1. VSnS3Se in P3m1, #156: DFT (PBE) magnetic moment per atom 0.2 μB/atom
2. YTOS in I4/mmm, #139, at 4 GPa: HSEsol computed band gap 1.7 eV; vs observed: Y2Ti2O5S2 (Ruddlesden-Popper type layered perovskite, tetragonal, I4/mmm) at ambient pressure: band gap 1.9 eV (powder, UV-vis diffuse reflectance spectroscopy)
3. Sb8Se3S in P3m1, #156: PBE+D3(BJ) cell volume per atom 27 Å³ per atom
4. Ga3V3P8 in P-6, #174: r2SCAN+rVV10 cell volume per atom 20 Å³ per atom
5. cubic perovskite PbSnO3 in Pm-3m: DFT (r2SCAN) cell volume per atom 14 Å³ per atom; vs observed: PbSnO3 (Fd-3m): volume 15.39 Å³/atom (diffraction)
6. MoN in P63/mmc, -1.6% biaxial strain in the (0001) plane: PET-OMAD-S (machine-learned potential) (remark: without LO-TO splitting) highest phonon wavenumber at q = 0 (without LO–TO splitting) 631 cm⁻¹
7. Sn3SiO8 in R-3, +1% uniaxial strain along [11-20]: DFT (PBE) (remark: doubtful) hole eff. mass (directional harmonic avg.) 2.260 m₀
8. YSc2InN4 in I4/mmm, #139: DFT (PBE) (remark: doubtful) hole eff. mass (directional harmonic avg.) 0.444 m₀
9. Sc2In2Te3 in R-3m, #166: PBE+D3(BJ) ΔE_f -0.4 eV atom⁻¹
10. wurtzite CdSe in P63mc: PBEsol0 computed E_g^dir 1.731 eV; vs observed: band gap 1.7 eV (300 K)
11. In5Al3P7As in Cm, #8, +3% biaxial strain in the (001) plane: DFT (PBEsol) cell volume per atom 24 Å³ per atom
12. Hf2Zr5N7 in R-3m, #166: SevenNet-0 (machine-learned potential) cell volume per atom 12 Å³ per atom
13. L12 NbRu3: CHGNet 0.3.0 (machine-learned potential) cell volume per atom 15 Å³ per atom
14. YbReMnSb2 in P3m1, -0.75% uniaxial strain along [0001]: SCAN (remark: doubtful; 4f moments left out) magnetic moment per atom 0.6 μB/atom
15. NiCu4 in R-3m, #166: AM05 (remark: doubtful: it includes the strain energy of another functional's geometry) ΔE_f 0.0 eV atom⁻¹
16. PdFe in R-3m, #166: EAM (force field) (remark: not the ground state) elastic stiffness coefficient c44 44.89 GPa, largest normal-mode wavenumber at the simulation cell's Brillouin-zone center 251.1 cm⁻¹, Poisson's ratio (Voigt–Reuss–Hill average) 0.352, v_L (polycrystal) 4.742 km s⁻¹, transverse elastic wave velocity in the polycrystal 2.263 km s⁻¹, θ_D from the mean sound velocity 318.9 K